First-principles data

RbSc(SO₄)₂ (C2/m)
functional: r2SCAN+rVV10
average volume per atom: 15.1 Å3/atom

Mn3Br8 (C2/m)
functional: r2SCAN+rVV10
crystallographic density Dx: 4.51 g/cm³
energy relative to competing phases: 21 meV/atom
energy of cohesion: 3.02 eV atom⁻¹

In₂O₂IBr (Pmm2)
functional: r2SCAN+rVV10
E_form: -1.40 eV atom⁻¹

La₃Os (Cmcm)
functional: r²SCAN
total magnetic moment per atom: 0.00 μB per atom

Rb₂UTiO₆ (R3m)
functional: r2SCANh
E_form: -2.95 eV atom⁻¹

GaNbOCl₅ (P1̄)
functional: r2SCAN+D4
theoretical minimum direct energy gap: 1.93 eV

rhenium triboride (ReB₃) (P6̄m2)
functional: linear response in PBEsol
electron-phonon coupling constant λ: 0.26

half-Heusler NiZnSb
functional: r²SCAN
solar absorptance of a flat surface: 39 %
−Re(ε)/Im(ε) at a wavelength of 300 nm: 0.00
R(300 nm): 41 %
T_vis (daylight, 10 nm thick film): 30 %

ZrTe₃Cl₆ (P2)
functional: HSE06+D3
total magnetic moment per atom: 0.00 μB per atom

α-germanium telluride (R3m)
functional: optB86b-vdW
average volume per atom: 27.4 Å3/atom
experiment: GeTe (Fm-3m): volume = 27.16 Å³/atom (diffraction)

NaMgSb (P4/nmm)
functional: r²SCAN
average electron effective mass: 0.47 mₑ

ThPd₂H (I4/mmm)
functional: r2SCAN+rVV10
total magnetic moment per atom: 0.00 μB per atom

Ni4P3S5 (R3)
functional: r²SCAN
width of the energy window where the principal components of Re ε differ in sign: 0.00 eV
CIE 1976 a,b chroma: 4
lightness L*: 71
redness (a*): 0.00
b* (yellowness/blueness): -4
lowest plasma energy Ep over electric-field directions: 1.42 eV

ScZrN₂ (P4/mmm)
functional: phonons alone in PBEsol, at 300 K
electronic mean free path ℓ at T = 300 K: 11.4 nm

lithium indium diselenide (LiInSe₂) (Pna2₁)
functional: r²SCAN
theoretical minimum direct energy gap: 2.17 eV
experiment: band gap = 2.83 eV (300 K, UV-vis-NIR transmission)

IrSCl (Pmmn), start: r²SCAN
functional: G₀W₀@r2SCAN
minimum direct band gap Eg (G0W0 on r2SCAN): 1.09 eV
Eg,dir − Eg (G0W0 on r2SCAN): 0.08 eV

TeCl2F2 (P-3)
functional: r2SCAN+D4
average volume per atom: 23.9 Å3/atom

lanthanum stannate (La₂Sn₂O₇) (Fd3̄m)
functional: HSE
theoretical minimum direct energy gap: 4.40 eV
theoretical energy gap including spin-orbit interaction: 4.39 eV
experiment: optical gap = 3.93 eV (cubic, hydrothermal powder, 13 nm crystallites, from absorption edge, UV-vis diffuse reflectance), band gap = 4.5 eV (pyrochlore)

Cs₂TlInF₆ (Fm3̄m)
functional: HSE
average volume per atom: 21.8 Å3/atom

YBrCl₆ (C2/c)
functional: r2SCAN+rVV10
total magnetic moment per atom: 0.00 μB per atom

CaAgPb (P6̄m2)
functional: r²SCAN
average volume per atom: 25.8 Å3/atom

Na3CoC3O3 (P-62m)
functional: HSE
theoretical bandgap: 1.46 eV

Rb₂CuTaS₄ (Fddd)
functional: r²SCAN
theoretical minimum direct energy gap: 2.76 eV

elpasolite Na₂LiAlH₆
functional: r²SCAN
E_form: -0.30 eV atom⁻¹

NaBa₂H₂I₃ (I4/mmm)
functional: HSE
theoretical minimum direct energy gap: 3.82 eV

KBiTi₂O₆ (R3)
functional: HSE
optical dielectric constant: 5.17
lowest optical phonon frequency at Γ: -18 cm⁻¹
highest Γ-point phonon frequency including LO–TO splitting: 872 cm⁻¹

Hf2NiBeSi2 (P-6m2)
functional: r²SCAN
width of the energy window where the principal components of Re ε differ in sign: 0.00 eV
CIE 1976 a,b chroma: 1
lightness L*: 71
redness (a*): 1
b* (yellowness/blueness): 1
lowest plasma energy Ep over electric-field directions: 3.81 eV

Rb₂HfSe₃ (C2/c), start: PBE
functional: GW (G₀W₀@PBE)
theoretical bandgap: 2.95 eV

Ba₃PbSe₄ (Pm3̄m)
functional: r2SCAN+rVV10
electron DOS mass: 0.85 mₑ
electron effective mass in the lightest direction: 0.22 mₑ
electron effective mass in the heaviest direction: 0.22 mₑ
CB to CB+1 separation ΔE at the CBM k-point: 0.00 eV
hole density-of-states effective mass: 0.54 mₑ
hole effective mass in the lightest direction: 0.40 mₑ

HfZrSeS5 (Pm)
functional: r²SCAN
theoretical bandgap: 1.11 eV

BaHgBO₃ (C2/m)
functional: r2SCAN+rVV10
total magnetic moment per atom: 0.00 μB per atom

Sr₂PbMoO₆ (R3)
functional: r²SCAN
average volume per atom: 15.3 Å3/atom